Within r2SCAN+SOC, Cu$_2$HgGeSe$_2$Te$_2$ (Fmm2) (+1.6% biaxial strain in the (010) plane, other dimensions held) is found to have a N(E) within ~0.2 eV of E$_F$ of 0.071 states/eV per atom.
intermetallic IrPt$_3$ (Cmmm) was studied in DFT (r2SCAN), where its N(E) within ~0.2 eV of E$_F$ equals 1.497 states/eV per atom, its Fermi-surface average of v$_F$ equals 3.541 10⁵ m/s, its isotropically averaged Drude plasma energy equals 7.348 eV and its directionally averaged resistivity–mean free path product equals 4.758 10⁻¹⁶ Ω m².
Within hybrid DFT (HSE06), Hf2Nb2CN2 (Imm2) is found to have a N(E) within ~0.2 eV of E$_F$ of 0.249 states/eV per atom.
Within GAM, Y$_6$SnGeC$_2$ (Fm-3m) is found to have a N(E) within ~0.2 eV of E$_F$ of 0.468 states/eV per atom.
Within SG4, the molybdenum carbide Mo$_2$C (P-3m1) (on the lattice of Ta2C) is found to have a N(E) within ~0.2 eV of E$_F$ of 0.608 states/eV per atom, a Fermi-surface average of v$_F$ of 5.333 10⁵ m/s, an isotropically averaged Drude plasma energy of 6.021 eV, a basal-plane Drude plasma energy ħω_p of 5.682 eV, a free-carrier plasma energy in the c direction of 6.647 eV and a directionally averaged resistivity–mean free path product of 7.938 10⁻¹⁶ Ω m².
Within MS2, intermetallic PtNiCu$_2$Al$_4$ (Pmmm) is found to have a N(E) within ~0.2 eV of E$_F$ of 0.229 states/eV per atom.
intermetallic TiCuZnSn (Pmmm) was studied in DFT (r2SCAN), where its N(E) within ~0.2 eV of E$_F$ equals 0.406 states/eV per atom and its Fermi-surface average of v$_F$ equals 4.977 10⁵ m/s.
Within optB88-vdW, intermetallic Au$_2$ZnGa$_2$ (P-3m1) (on the lattice of Pt2ZnGa2) is found to have a N(E) within ~0.2 eV of E$_F$ of 0.271 states/eV per atom.
Within MS0, HfTaV2C4 (Cmmm) is found to have a N(E) within ~0.2 eV of E$_F$ of 0.475 states/eV per atom.
intermetallic VIrPd (P6$_3$/mmc) (on the lattice of VIrCo) was studied in PBEsol+SOC, where its N(E) within ~0.2 eV of E$_F$ equals 0.896 states/eV per atom.
Within DFT (r2SCAN), intermetallic TiAgAu (I4mm) is found to have a N(E) within ~0.2 eV of E$_F$ of 0.463 states/eV per atom, a Fermi-surface average of v$_F$ of 3.520 10⁵ m/s, a degree of spin polarisation around E$_F$ of 40.65 % and a largest local spin magnetic moment μ$_{spin}$ of 0.580 μ_B.
Hf2TaN3 (Immm) was studied in hybrid DFT (HSE06), where its N(E) within ~0.2 eV of E$_F$ equals 0.255 states/eV per atom.
WCuAl (Imma) (on the lattice of TaCuAl) was studied in BEEF-vdW, where its N(E) within ~0.2 eV of E$_F$ equals 0.363 states/eV per atom.
Within r2SCAN+rVV10, LaPtGe$_2$Sn (I4mm) is found to have a N(E) within ~0.2 eV of E$_F$ of 0.266 states/eV per atom.
Within HISS, InAs (P4/nmm) (remark: doubtful) is found to have a N(E) within ~0.2 eV of E$_F$ of 0.172 states/eV per atom and a Fermi-surface average of v$_F$ of 4.752 10⁵ m/s.
Experimentally, MnPd2In (Fm-3m) at ambient pressure has an ordered moment of 4.3 μB (powder, for Mn, neutron diffraction). intermetallic MnPd$_2$In (Fm-3m) (at 2.5 GPa) was studied in DFT (PBEsol), where its N(E) within ~0.2 eV of E$_F$ equals 0.473 states/eV per atom, its Fermi-surface average of v$_F$ equals 6.893 10⁵ m/s, its degree of spin polarisation around E$_F$ equals -22.50 % and its largest local spin magnetic moment μ$_{spin}$ equals 3.828 μ_B.
intermetallic MnCo (Pm-3m) was studied in HISS, where its N(E) within ~0.2 eV of E$_F$ equals 0.571 states/eV per atom, its degree of spin polarisation around E$_F$ equals -51.93 % and its largest local spin magnetic moment μ$_{spin}$ equals 4.311 μ_B.
intermetallic NbRh$_5$ (Cmmm) (+1.2% biaxial strain in the (001) plane) was studied in LDA (VWN), where its N(E) within ~0.2 eV of E$_F$ equals 0.867 states/eV per atom.
Within mBEEF, intermetallic LaCuGaAl$_2$ (Imm2) (on the lattice of LaPdGaAl2) is found to have a N(E) within ~0.2 eV of E$_F$ of 0.295 states/eV per atom.
Within hybrid DFT (HSE06), 1T-PdSe$_2$ (at 15 GPa) is found to have a N(E) within ~0.2 eV of E$_F$ of 0.300 states/eV per atom and a Fermi-surface average of v$_F$ of 6.352 10⁵ m/s.
When Mn3Ga (I4/mmm) is measured, the ordered moment is 2 μB (powder, for Mn, neutron diffraction). D022-Mn3Ga (I4/mmm) was studied in optB88-vdW, where its N(E) within ~0.2 eV of E$_F$ equals 0.805 states/eV per atom, its Fermi-surface average of v$_F$ equals 2.817 10⁵ m/s, its degree of spin polarisation around E$_F$ equals -54.89 % and its largest local spin magnetic moment μ$_{spin}$ equals 2.914 μ_B.
Within vdW-DF-cx, intermetallic MoFe$_5$ (C2/m) is found to have a N(E) within ~0.2 eV of E$_F$ of 0.776 states/eV per atom, a degree of spin polarisation around E$_F$ of 15.08 % and a largest local spin magnetic moment μ$_{spin}$ of 2.236 μ_B.
the titanium scandium oxide Ti$_6$Sc$_2$O (P-3m1) was studied in hybrid DFT (HSE06), where its N(E) within ~0.2 eV of E$_F$ equals 0.461 states/eV per atom.
Within LAK, the barium lanthanum copper oxide BaLaCuO$_4$ (I4mm) (+1% biaxial strain in the (001) plane) is found to have a N(E) within ~0.2 eV of E$_F$ of 0.247 states/eV per atom.
intermetallic NbCoMo$_4$ (Cmm2) was studied in HISS, where its N(E) within ~0.2 eV of E$_F$ equals 0.463 states/eV per atom.
Rh4CuAl5 (P4/mmm) was studied in mBEEF, where its N(E) within ~0.2 eV of E$_F$ equals 0.225 states/eV per atom.
CuSiSO2 (Pmc21) (at 4 GPa) was studied in vdW-DF-C09, where its N(E) within ~0.2 eV of E$_F$ equals 0.429 states/eV per atom.
the hafnium zirconium molybdenum silicide HfZrMo$_2$Si$_2$ (Cm) (on the lattice of HfZrTa2Si2) was studied in DFT (r2SCAN), where its N(E) within ~0.2 eV of E$_F$ equals 0.588 states/eV per atom, its isotropically averaged Drude plasma energy equals 2.262 eV and its directionally averaged resistivity–mean free path product equals 29.20 10⁻¹⁶ Ω m².
intermetallic MgZrPdAl (F-43m) was studied in DFT (PBEsol), where its N(E) within ~0.2 eV of E$_F$ equals 0.446 states/eV per atom, its Fermi-surface average of v$_F$ equals 4.994 10⁵ m/s, its arithmetic mean of the Voigt and Reuss shear moduli equals 34.79 GPa, its VRH Young's modulus equals 94.38 GPa, its elastic constant C$_{11}$ equals 125.3 GPa and its elastic constant C$_{12}$ equals 101.8 GPa.
Within DFT (PBEsol), the calcium silver gallium germanide CaAg$_2$GaGe (I4mm) (on the lattice of SrAg2GaGe) is found to have a N(E) within ~0.2 eV of E$_F$ of 0.416 states/eV per atom.
InAg2Sb (R-3m) was studied in WC, where its N(E) within ~0.2 eV of E$_F$ equals 0.365 states/eV per atom and its Fermi-surface average of v$_F$ equals 8.258 10⁵ m/s.
Within DFT (PBEsol), intermetallic Mo$_3$Ag (P2/m) is found to have a N(E) within ~0.2 eV of E$_F$ of 0.804 states/eV per atom, a Fermi-surface average of v$_F$ of 3.879 10⁵ m/s, an arithmetic mean of the Voigt and Reuss shear moduli of 56.78 GPa, a VRH Young's modulus of 156.4 GPa, a Poisson's ratio from the Hill-averaged bulk and shear moduli of 0.377 and a polycrystalline longitudinal sound velocity of 5.233 km s⁻¹.